Calculated properties

Q: What does PBEsol give for tetragonal MoAs (space group #109)?
A: The single-crystal elastic constant C13 is 151.2 GPa, the single-crystal elastic constant C33 is 260.7 GPa, the single-crystal elastic constant C44 is 82.51 GPa, the ν_VRH is 0.307, the polycrystalline longitudinal sound velocity is 6.038 km/s and the aggregate shear-wave velocity V_S is 3.185 km/s.

Q: What does PBEsol give for trigonal HfMoCO (space group #156)?
A: The single-crystal elastic constant C13 is 142.6 GPa, the single-crystal elastic constant C33 is 558.5 GPa, the single-crystal elastic constant C44 is 109.0 GPa, the polarization-averaged intraband plasma energy is 2.469 eV, the basal-plane Drude plasma energy ħω_p is 2.954 eV and the ω_p ∥ c is 0.917 eV.

Task: estimate the PBE result for trigonal ordered Hg0.5Zn0.5S (space group #156).
Answer: single-crystal elastic constant C13 39.21 GPa, single-crystal elastic constant C33 114.5 GPa, single-crystal elastic constant C44 19.32 GPa, ν_VRH 0.333, polycrystalline longitudinal sound velocity 3.836 km/s and aggregate shear-wave velocity V_S 1.919 km/s

Task: estimate the r2SCAN result for tetragonal TaRhRu2 (space group #123).
Answer: single-crystal elastic constant C13 234.0 GPa, single-crystal elastic constant C33 411.8 GPa, single-crystal elastic constant C44 206.9 GPa, polarization-averaged intraband plasma energy 7.023 eV, basal-plane Drude plasma energy ħω_p 7.065 eV and ω_p ∥ c 6.939 eV

Task: estimate the PBEsol result for InAlN2 (space group R3m).
Answer: single-crystal elastic constant C13 89.20 GPa, single-crystal elastic constant C33 344.9 GPa, single-crystal elastic constant C44 61.20 GPa, ν_VRH 0.300, Vickers hardness (empirical model) 11.30 GPa and polycrystalline longitudinal sound velocity 6.913 km/s

Task: estimate the PBE result for RhCuAl2 (space group P4/mmm).
Answer: single-crystal elastic constant C13 132.1 GPa, single-crystal elastic constant C33 184.7 GPa, single-crystal elastic constant C44 100.6 GPa, ν_VRH 0.314, polycrystalline longitudinal sound velocity 5.930 km/s and aggregate shear-wave velocity V_S 3.090 km/s

Q: What does PBEsol give for trigonal BeCdZnTe3 (space group #156)?
A: The single-crystal elastic constant C13 is 30.58 GPa, the single-crystal elastic constant C33 is 98.04 GPa, the single-crystal elastic constant C44 is 19.10 GPa, the ν_VRH is 0.305, the polycrystalline longitudinal sound velocity is 3.710 km/s and the aggregate shear-wave velocity V_S is 1.967 km/s.

Q: What does PBEsol give for trigonal AlBPSb (space group #156)?
A: The single-crystal elastic constant C13 is 33.85 GPa, the single-crystal elastic constant C33 is 224.1 GPa, the single-crystal elastic constant C44 is 40.94 GPa, the ν_VRH is 0.237, the Vickers hardness (empirical model) is 8.755 GPa and the polycrystalline longitudinal sound velocity is 6.415 km/s.

Q: What does PBEsol give for tetragonal NiCuAl2 (space group #123)?
A: The single-crystal elastic constant C13 is 134.8 GPa, the single-crystal elastic constant C33 is 197.6 GPa, the single-crystal elastic constant C44 is 119.0 GPa, the polarization-averaged intraband plasma energy is 6.891 eV, the basal-plane Drude plasma energy ħω_p is 6.979 eV and the ω_p ∥ c is 6.711 eV.

Q: What does PBEsol give for tetragonal NbRuRhAl (space group #99)?
A: The single-crystal elastic constant C13 is 192.1 GPa, the single-crystal elastic constant C33 is 306.1 GPa, the single-crystal elastic constant C44 is 110.7 GPa, the polarization-averaged intraband plasma energy is 4.899 eV, the basal-plane Drude plasma energy ħω_p is 5.050 eV and the ω_p ∥ c is 4.583 eV.

Q: What does PBEsol give for rhombohedral WVC2 (space group #160)?
A: The single-crystal elastic constant C13 is 207.5 GPa, the single-crystal elastic constant C33 is 319.9 GPa, the single-crystal elastic constant C44 is 59.41 GPa, the polarization-averaged intraband plasma energy is 4.968 eV, the basal-plane Drude plasma energy ħω_p is 4.953 eV and the ω_p ∥ c is 4.998 eV.

Task: estimate the PBEsol result for HfMoN (space group P3m1).
Answer: single-crystal elastic constant C13 150.1 GPa, single-crystal elastic constant C33 443.1 GPa, single-crystal elastic constant C44 103.7 GPa, polarization-averaged intraband plasma energy 4.579 eV, basal-plane Drude plasma energy ħω_p 4.465 eV and ω_p ∥ c 4.799 eV

Task: estimate the PBEsol result for tetragonal NbRuPtAl (space group #99).
Answer: single-crystal elastic constant C13 199.6 GPa, single-crystal elastic constant C33 311.4 GPa, single-crystal elastic constant C44 120.8 GPa, polarization-averaged intraband plasma energy 5.155 eV, basal-plane Drude plasma energy ħω_p 5.124 eV and ω_p ∥ c 5.218 eV

Task: estimate the PBEsol result for tetragonal CsAuI3 perovskite (space group #139).
Answer: single-crystal elastic constant C13 3.55 GPa, single-crystal elastic constant C33 29.21 GPa, single-crystal elastic constant C44 3.11 GPa, ν_VRH 0.324, polycrystalline longitudinal sound velocity 1.964 km/s and aggregate shear-wave velocity V_S 1.003 km/s

Task: estimate the PBEsol result for trigonal CaMg2Bi2 (space group #164).
Answer: single-crystal elastic constant C13 21.39 GPa, single-crystal elastic constant C33 62.67 GPa, single-crystal elastic constant C44 26.11 GPa, ν_VRH 0.241, polycrystalline longitudinal sound velocity 3.509 km/s and aggregate shear-wave velocity V_S 2.051 km/s

Task: estimate the PBEsol result for wurtzite CdS (space group P63mc).
Answer: single-crystal elastic constant C13 45.07 GPa, single-crystal elastic constant C33 94.35 GPa, single-crystal elastic constant C44 14.93 GPa, ν_VRH 0.371, polycrystalline longitudinal sound velocity 4.172 km/s and aggregate shear-wave velocity V_S 1.887 km/s
Experiment gives it a C13 of 46.4 GPa (hexagonal (6mm), single crystal), a C33 of 93.8 GPa, a C44 of 14.9 GPa, a Poisson's ratio of 0.38 (hexagonal, polycrystal, 293 K), a longitudinal speed of sound of 4500 m/s (hexagonal, point group 6mm, single crystal, extensional mode) and a transverse speed of sound of 1.84 km/s (wurtzite).

Q: What does PBEsol give for rhombohedral InScAl2N4 (space group #166)?
A: The single-crystal elastic constant C13 is 93.49 GPa, the single-crystal elastic constant C33 is 491.4 GPa, the single-crystal elastic constant C44 is 133.0 GPa, the ν_VRH is 0.229, the polycrystalline longitudinal sound velocity is 8.700 km/s and the aggregate shear-wave velocity V_S is 5.159 km/s.

Task: estimate the PBEsol result for L10 PtZn (space group #123) (under an applied pressure of 7.5 GPa).
Answer: single-crystal elastic constant C13 211.0 GPa, single-crystal elastic constant C33 281.6 GPa, single-crystal elastic constant C44 108.3 GPa, ν_VRH 0.343, polycrystalline longitudinal sound velocity 4.715 km/s and aggregate shear-wave velocity V_S 2.303 km/s

Q: What does PBEsol give for hexagonal MgB2?
A: The single-crystal elastic constant C13 is 43.75 GPa, the single-crystal elastic constant C33 is 261.0 GPa, the single-crystal elastic constant C44 is 78.58 GPa, the ν_VRH is 0.179, the polycrystalline longitudinal sound velocity is 10.91 km/s and the aggregate shear-wave velocity V_S is 6.824 km/s.
As measured, it has a Poisson's ratio of 0.181 (ceramic, resonant ultrasound spectroscopy).

Task: estimate the PBEsol result for TaCuNiAl (space group P4mm).
Answer: single-crystal elastic constant C13 153.9 GPa, single-crystal elastic constant C33 235.6 GPa, single-crystal elastic constant C44 127.2 GPa, polarization-averaged intraband plasma energy 6.111 eV, basal-plane Drude plasma energy ħω_p 6.636 eV and direction-averaged resistivity scaling figure of merit (ρ_0λ) 7.223 10⁻¹⁶ Ω m²

Q: What does PBEsol give for AlRu (space group P63/mmc)?
A: The single-crystal elastic constant C13 is 157.8 GPa, the single-crystal elastic constant C33 is 365.3 GPa, the single-crystal elastic constant C44 is 122.6 GPa, the polarization-averaged intraband plasma energy is 7.271 eV, the basal-plane Drude plasma energy ħω_p is 5.071 eV and the ω_p ∥ c is 10.35 eV.

Task: estimate the PBEsol result for YAlN2 (space group P3m1).
Answer: single-crystal elastic constant C13 113.9 GPa, single-crystal elastic constant C33 206.1 GPa, single-crystal elastic constant C44 34.99 GPa, ν_VRH 0.360, polycrystalline longitudinal sound velocity 6.779 km/s and aggregate shear-wave velocity V_S 3.166 km/s

Task: estimate the PBEsol result for D022 TiAl3 (space group I4/mmm) (at 3 GPa).
Answer: single-crystal elastic constant C13 56.75 GPa, single-crystal elastic constant C33 246.6 GPa, single-crystal elastic constant C44 106.1 GPa, ν_VRH 0.185, polycrystalline longitudinal sound velocity 8.506 km/s and aggregate shear-wave velocity V_S 5.288 km/s
Measurements on TiAl3 (tetragonal, I4/mmm) at ambient pressure find a C13 of 45.5 GPa (single crystal), a C33 of 217.5 GPa (single crystal) and a C44 of 92 GPa (single crystal). Measurements on TiAl3 (I4/mmm) at ambient pressure find a Poisson's ratio of 0.16 (single crystal).

Q: What does PBEsol give for tetragonal WGeC2 (space group #115)?
A: The single-crystal elastic constant C13 is 144.9 GPa, the single-crystal elastic constant C33 is 332.6 GPa, the single-crystal elastic constant C44 is 75.68 GPa, the polarization-averaged intraband plasma energy is 5.882 eV, the basal-plane Drude plasma energy ħω_p is 6.202 eV and the ω_p ∥ c is 5.183 eV.

Q: What does PBEsol give for trigonal Li2ZrN2 (space group #164)?
A: The single-crystal elastic constant C13 is 58.48 GPa, the single-crystal elastic constant C33 is 204.8 GPa, the single-crystal elastic constant C44 is 108.4 GPa, the ν_VRH is 0.168, the polycrystalline longitudinal sound velocity is 8.217 km/s and the aggregate shear-wave velocity V_S is 5.192 km/s.

Q: What does r2SCAN give for ScYAlN3 (space group P3m1)?
A: The single-crystal elastic constant C13 is 93.44 GPa, the single-crystal elastic constant C33 is 450.4 GPa, the single-crystal elastic constant C44 is 127.3 GPa, the ν_VRH is 0.252, the polycrystalline longitudinal sound velocity is 8.655 km/s and the aggregate shear-wave velocity V_S is 4.986 km/s.

Task: estimate the r2SCAN result for hcp Y.
Answer: single-crystal elastic constant C13 19.30 GPa, single-crystal elastic constant C33 75.52 GPa, single-crystal elastic constant C44 23.46 GPa, polarization-averaged intraband plasma energy 3.905 eV, basal-plane Drude plasma energy ħω_p 3.202 eV and ω_p ∥ c 5.023 eV
In the lab, it shows a C13 of 21 GPa (hcp, single crystal, 300 K), a C33 of 76.9 GPa (295 K, measured values compiled by Hearmon) and a C44 of 24.3 GPa (single crystal).

Task: estimate the PBE+D3(BJ) result for ZnSiN2 (space group R3m) (-0.75% biaxial strain in the (0001) plane).
Answer: single-crystal elastic constant C13 95.69 GPa, single-crystal elastic constant C33 380.8 GPa, single-crystal elastic constant C44 73.65 GPa, strain-induced change in total energy 1.514 meV/atom, average in-plane stress (tensile positive) -3.024 GPa and ν_VRH 0.287

Task: estimate the PBEsol result for tetragonal ordered Mg0.5Hg0.5S (space group #115).
Answer: single-crystal elastic constant C13 51.97 GPa, single-crystal elastic constant C33 65.24 GPa, single-crystal elastic constant C44 24.55 GPa, ν_VRH 0.370, polycrystalline longitudinal sound velocity 4.016 km/s and aggregate shear-wave velocity V_S 1.824 km/s

Task: estimate the PBEsol result for TaWN (space group P3m1).
Answer: single-crystal elastic constant C13 286.8 GPa, single-crystal elastic constant C33 456.5 GPa, single-crystal elastic constant C44 116.5 GPa, polarization-averaged intraband plasma energy 7.300 eV, basal-plane Drude plasma energy ħω_p 6.897 eV and ω_p ∥ c 8.046 eV

Q: What does PBEsol give for tetragonal Sc2GaN3 (space group #139) (-1.5% strain applied along the [001] axis)?
A: The single-crystal elastic constant C13 is 146.8 GPa, the single-crystal elastic constant C33 is 424.2 GPa, the single-crystal elastic constant C44 is 156.8 GPa, the strain-induced change in total energy is 2.419 meV/atom, the axial stress under uniaxial loading (tensile positive) is -4.725 GPa and the ν_VRH is 0.223.

Q: What does PBEsol give for tetragonal InAl2P2Sb (space group #119)?
A: The single-crystal elastic constant C13 is 51.39 GPa, the single-crystal elastic constant C33 is 98.67 GPa, the single-crystal elastic constant C44 is 44.67 GPa, the ν_VRH is 0.279, the Vickers hardness (empirical model) is 5.252 GPa and the polycrystalline longitudinal sound velocity is 5.375 km/s.